{"formula": "tetragonal Sc5In4Ge", "sg": "#123", "xc": "LDA", "density of states within about 0.2 eV of the Fermi level [states/eV per atom]": 1.080}
{"formula": "cubic Pb2CoSbO6", "sg": "#225", "xc": "LDA", "remark": "doubtful: it includes the strain energy of another functional's geometry", "formation energy [eV per atom]": -1.33}
{"formula": "POCl3", "sg": "Pmn21", "case": "at 4.5 GPa", "xc": "GW (G0W0@HSE06)", "computed band gap [eV]": 8.27}
{"formula": "tetragonal Nd2FeCoO6", "sg": "#123", "case": "under an applied pressure of 10 GPa", "xc": "PBEsol", "remark": "doubtful: the cells may be in different spin or electronic states, so their differences needn't come from the stated change", "density of states within about 0.2 eV of the Fermi level [states/eV per atom]": 1.084, "spin polarisation near the Fermi level [%]": 26.87}
{"formula": "tetragonal Hg3SnSe2Te2", "sg": "#99", "xc": "HSE06", "computed band gap [eV]": 0.00}
{"formula": "MgSn", "sg": "Pm-3m", "xc": "PBEsol", "volume [Å³ per atom]": 23.5}
{"formula": "rutile MgF2", "case": "-3% (001) biaxial strain, out-of-plane dimension fixed", "xc": "optB88-vdW", "energy relative to the unstrained cell [meV/atom]": 16.07, "mean in-plane stress, positive in tension [GPa]": -7.960}
{"formula": "Fe7Pd", "sg": "Pmmm", "xc": "PBEsol", "density of states within about 0.2 eV of the Fermi level [states/eV per atom]": 0.972, "spin polarisation near the Fermi level [%]": -17.84, "shear modulus (Hill average) [GPa]": 75.21, "Young's modulus (Hill average) [GPa]": 198.4, "largest spin moment on one atom [μB]": 2.762, "magnetocrystalline anisotropy (positive for an easy axis) [meV/atom]": 0.006}
{"formula": "triclinic C12H10As2Te2", "sg": "#1", "xc": "TASK", "computed band gap [eV]": 1.52}
{"formula": "trigonal Li7Ni2", "sg": "#162", "xc": "LDA", "remark": "doubtful: it includes the strain energy of another functional's geometry", "formation energy [eV per atom]": 0.10}
{"formula": "monoclinic K2TaNbO6", "sg": "#8", "xc": "DD-r²SCANH", "computed band gap [eV]": 4.20, "observed": "KTa0.5Nb0.5O3 (alloy): band gap = 3.6 eV"}
{"formula": "orthorhombic Au2Ag3NiIn2", "sg": "#38", "case": "with the lattice vectors of Au2Cu3NiIn2", "xc": "PBEsol", "density of states within about 0.2 eV of the Fermi level [states/eV per atom]": 0.324}
{"formula": "orthorhombic NbIrSi", "sg": "#62", "xc": "r²SCAN", "elastic Debye temperature [K]": 457.1}
{"formula": "cubic Co2FeSi", "sg": "#225", "case": "shear strain of +5.4% between the [001] and [110] directions", "xc": "r²SCAN", "net magnetic moment [μB per atom]": 1.50, "observed": "unstrained Co2FeSi (L2_1, Fm-3m): saturation moment per atom = 1.5 μB (5 K, bulk, prepared at 1000 C)"}
{"formula": "AlBiO3", "sg": "C2/m", "case": "-1% biaxial strain in the (001) plane", "xc": "HSE06+BSE", "reflectance at 589 nm [%]": 17.39, "refractive index at 589 nm": 2.430}
{"formula": "tetragonal CaAuBi", "sg": "#129", "xc": "OFR2", "volume [Å³ per atom]": 26.4, "observed": "CaAuBi (F-43m): volume = 26.80 Å³/atom (diffraction)"}
{"formula": "cubic CoCu", "sg": "#221", "case": "under an applied pressure of 10 GPa", "xc": "WC", "density of states within about 0.2 eV of the Fermi level [states/eV per atom]": 0.813, "mean Fermi velocity [10⁵ m/s]": 3.404, "spin polarisation near the Fermi level [%]": -69.19, "largest spin moment on one atom [μB]": 1.409}
{"formula": "trigonal CuGeF6", "sg": "#147", "xc": "BEEF-vdW", "net magnetic moment [μB per atom]": 0.20}
{"formula": "AgCu4CoSn2", "sg": "Pmm2", "case": "+2% biaxial strain in the (010) plane", "xc": "PBEsol", "volume [Å³ per atom]": 14.6}
{"formula": "rhombohedral ordered PbS0.25Te0.75", "sg": "#166", "case": "biaxial ε∥ = -1.5%, (0001) plane", "xc": "r²SCAN", "strain normal to the (0001) plane [%]": 1.597}
{"formula": "AgAlSe2", "sg": "P42/m", "xc": "HSE06", "lattice constant a [Å]": 6.510, "lattice constant c [Å]": 6.151, "density [g/cm³]": 3.730, "mean distance to the nearest neighbour [Å]": 2.434, "observed": "AgAlSe2 (chalcopyrite, I-42d): density = 5.07 g/cm³ (X-ray)"}
{"formula": "KLiTlSb", "sg": "R3m", "xc": "r²SCAN", "elastic constant C33 [GPa]": 21.65, "elastic constant C44 [GPa]": 6.98, "Poisson's ratio (Hill average)": 0.280, "longitudinal speed of sound in a polycrystal [km/s]": 2.517, "transverse speed of sound in a polycrystal [km/s]": 1.391, "elastic Debye temperature [K]": 144.9}
{"formula": "orthorhombic KAg3ZrSe2S2", "sg": "#35", "xc": "AM05", "mean electron effective mass [electron masses]": 0.31}
{"formula": "orthorhombic CH3GeNO", "sg": "#62", "case": "under an applied pressure of 2 GPa", "xc": "DD-r²SCANH", "computed smallest direct gap [eV]": 8.517}
{"formula": "cubic Cr6NiPt", "sg": "#200", "xc": "r²SCAN", "volume [Å³ per atom]": 11.9}
{"formula": "tetragonal Na2NiCl5", "sg": "#107", "xc": "LDA", "remark": "doubtful: it relaxed to a cell whose proportions differ from the given one's by over 8%", "largest spin moment on one atom [μB]": 0.595}
{"formula": "triclinic NaAgI6", "sg": "#2", "xc": "HSE06", "volume [Å³ per atom]": 46.6}
{"formula": "ZnTe", "xc": "Stillinger-Weber (force field)", "volume [Å³ per atom]": 28.4, "observed": "volume = 28.08 Å³/atom (diffraction)"}
{"formula": "monoclinic Be2HgZnS4", "sg": "#8", "xc": "PBEsol", "mean electron effective mass [electron masses]": 0.21}
{"formula": "trigonal Ca2MgO3", "sg": "#164", "xc": "LDA", "hole mass (harmonic mean over directions) [m_e]": 0.889}
{"formula": "rhombohedral SbInPAs", "sg": "#160", "case": "under an applied pressure of 4 GPa", "xc": "r²SCAN+rVV10", "change in volume [%]": -9.908}
{"formula": "rhombohedral PbZnSSe", "sg": "#160", "xc": "PET-OMAD-S (machine-learned potential)", "formation energy [eV per atom]": -0.48}